NiAu7 (space group I4/mmm) by PBEsol -> average volume per atom 16.3 Å3/atom
Mo2Ti2WC5 (space group #160) by PET-OMat-S (machine-learned potential) -> average volume per atom 10.3 Å3/atom
CdZn2Sn3Se3Te3 (space group #157) by PET-MAD-S 1.6 (machine-learned potential) -> average volume per atom 30.0 Å3/atom
Pd2La8Se2S3O (space group #12) by PBEsol -> average volume per atom 24.8 Å3/atom
pyrite-type IrO2 by HSE06 -> average volume per atom 9.5 Å3/atom; vs measured: IrO2 (P42/mnm): volume = 10.68 Å³/atom (diffraction)
Ti3Si (space group Pmmn) by r2SCAN -> average volume per atom 15.5 Å3/atom
InRu2Y3 (space group #123), under uniaxial strain of -1% in the [100] direction by PET-MAD-S 1.6 (machine-learned potential) -> average volume per atom 21.6 Å3/atom
C5H4N2O3S2 (space group #2), under 4 GPa by rVV10 (remark: doubtful: the cell isn't fully relaxed) -> average volume per atom 9.6 Å3/atom; vs measured: C5H4N2O3S2 (P-1) at ambient pressure: volume = 11.38 Å³/atom (293 K, diffraction)
AlHf3As (space group #63) by HISS -> average volume per atom 20.8 Å3/atom
GaTl3Ni4Mn4Nb4 (space group #215) by HISS (remark: not the ground state; doubtful) -> average volume per atom 16.4 Å3/atom
InFeSc3 (space group #221) by PBEsol -> average volume per atom 21.5 Å3/atom
Cs2H2Te (space group #15) by r2SCAN -> average volume per atom 35.7 Å3/atom